crystal  space group  case  functional  remark  result  experiment
Si3GeO8  Cmmm  substitutional gallium impurity at the silicon site (Ga_Si) (site 2 of 2), 1/6 substitution  DFT (LDA)  doubtful: it includes the strain energy of another functional's geometry  substitutional energy 4.68 eV  -
Mo2WC3  P-6m2  neutral carbon monovacancy (V_C) (next to 6 Mo), 24-atom supercell  DFT (LDA)  -  electronic density of states near the Fermi level (within about 0.4 eV) 0.355 states/eV per atom  -
Ti7C2N5  C2/m  -  PET-OMat-S (machine-learned potential)  -  lowest zone-center optical phonon frequency (negative if imaginary) 180.2 1/cm  -
(0001)-oriented Cd2SrP2 surface  P-3m1  thickness t = 14.6 Å  DFT-PBE  -  surface formation energy 0.42 J m-2  -
Ag4Cs2Cl4IBr  Pm  -  DFT-PBEsol  -  mean interatomic distance between cesium and its 6 nearest neighbouring atoms 3.504 angstrom  -
(110)-oriented gamma-CuI surface  -  thickness t = 14.8 Å  DFT (r2SCAN)  -  E_vac − E_VBM 4.81 eV  CuI (F-43m): ionisation energy 5.2 eV
(001)-oriented MnGe surface  P213  thickness t = 7.0 Å  DFT-PBEsol  -  electron spin polarization in an energy window around EF 1.02 %; largest local spin magnetic moment μ_spin 2.858 μ_B  -
DyAlO3  R-3c  -  DFT-PBEsol  -  a 5.259 angstrom; unit cell dimension c 12.62 angstrom; mass per unit volume 7.827 g/cm3; mean distance to the closest neighbouring atom 1.958 angstrom; mean interatomic distance between dysprosium and its 3 nearest neighbouring atoms 2.250 angstrom  DyAlO3 (perovskite, Pnma): density 7.702 g/cm³ (from unit-cell volume)
(11-20)-oriented HgCdSSe surface  R3m  thickness t = 4.2 Å  revPBE+D3(BJ)  -  computed bandgap energy 1.62 eV  -
(11-20)-oriented Hg5S3Se2 surface  R3m  thickness t = 6.4 Å  DFT (LDA)  -  CBM depth below vacuum 4.66 eV  -
(100)-oriented Al3P2As surface  Pmn21  thickness t = 3.9 Å  DFT-PBE  -  CBM depth below vacuum 3.74 eV  -
(001)-oriented rock salt ScP surface  Fm-3m  thickness t = 13.3 Å  DFT-PBE  -  surface formation energy 0.75 J m-2  -
C49 HfSi2  Cmcm  (001) surface, 5.5 Å film  DFT-PBEsol  -  E_vac − EF 4.39 eV  HfSi2 (Cmcm): work function 4.51 eV (298 K)
Zr2SeTe3  P3m1  substitutional iodine impurity at the tellurium site (I_Te) (site 1 of 3), biaxial ε∥ = -0.5% on (0001), 16.7% I  rev-vdW-DF2  -  a 3.834 angstrom; unit cell dimension c 13.81 angstrom; mean distance between the dopant and its 3 nearest neighbours 2.986 angstrom; change in cell volume per atom 1.460 %  -
(100)-oriented SnTiSr2O6 surface  P4/mbm  thickness t = 8.5 Å  SevenNet-l3i5 (machine-learned potential)  -  surface formation energy 0.99 J m-2  -
TiGeN2O  Cm  C substituting for N (4-fold site), 8.33% C  HSEsol  -  computed widest DOS gap near the Fermi level EF 1.602 eV; computed energy of the lowest unoccupied state relative to the highest occupied state 1.580 eV; total spin magnetic moment of the cell 1 μ_B; largest local spin magnetic moment μ_spin 0.346 μ_B  -
Ag3Zn  P63/mmc  -  DFT-PBEsol  doubtful: the cell and its end members may not have kept one structure  alloy formation energy referenced to the P63/mmc phases of zinc and silver -38.93 meV per atom  -
(110)-oriented MoGeSi surface  I4mm  thickness t = 7.0 Å  DFT-PBEsol  -  electronic density of states near the Fermi level (within about 0.2 eV) 0.741 states/eV per atom  -
graphite (C)  P63/mmc  sheet, 4 layers  DFT (LDA)  doubtful  E_vac − EF 4.54 eV  C (graphene monolayer, P63/mmc): work function 4.4 eV (monolayer, UPS)
Al3Sc2YN6  Cm  -  r2SCAN+rVV10  -  volume per atom 10.9 Å^3/atom  -
B2 RuAl  -  -  revPBE  -  electronic density of states near the Fermi level (within about 0.4 eV) 0.756 states/eV per atom  -
BiSb3Se2Te3S  -  sheet  DFT-PBE  doubtful  E_vac − E_VBM 4.94 eV  -
(0001)-oriented rhombohedral Sb surface  -  thickness t = 7.4 Å  DFT (LDA)  doubtful: the k-mesh, or the interpolation on it, may be too coarse  electronic density of states near the Fermi level (within about 0.2 eV) 0.111 states/eV per atom  -
(010)-oriented AlScN2 surface  Pmmn  thickness t = 8.7 Å  DFT (LDA)  -  E_vac − E_VBM 4.30 eV  -
(001)-oriented NiH surface  Fm-3m  thickness t = 9.2 Å  DFT (LDA)  doubtful  electronic density of states near the Fermi level (within about 0.2 eV) 0.513 states/eV per atom  -
GeBi2Te4  R3m  -  DFT-PBE  -  computed bandgap energy 0.29 eV  GeBi2Te4 (R-3m): band gap 0.2 eV (0 K)
Ga5P4As  R3m  (11-20) surface, 7.9 Å film  DFT (r2SCAN)  -  CBM depth below vacuum 4.04 eV  -
SiGe3  P-4m2  -  GFN1-xTB (tight binding)  -  maximum zone-centre phonon frequency ω_max of the modelled cell 317.5 1/cm; alloy formation energy referenced to the Fd-3m phases of germanium and silicon -35.02 meV per atom  -
CdCl2  R-3m  sheet, number of layers: 4  r2SCAN+D3(BJ)  -  E_vac − E_VBM 8.33 eV  -
(0001)-oriented hexagonal La2O3 surface  P-3m1  thickness t = 18.6 Å  vdW-DF2  -  CBM depth below vacuum 2.02 eV  La2O3 (P-3m1): electron affinity 1.9 eV
α-GaLiO2  -  -  SevenNet-0 (machine-learned potential)  -  volume per atom 9.2 Å^3/atom  GaLiO2 (Pna21): volume 10.75 Å³/atom (diffraction)
SnBaS2  P21/c  -  DFT-PBE  -  volume per atom 30.3 Å^3/atom  volume 28.57 Å³/atom (diffraction)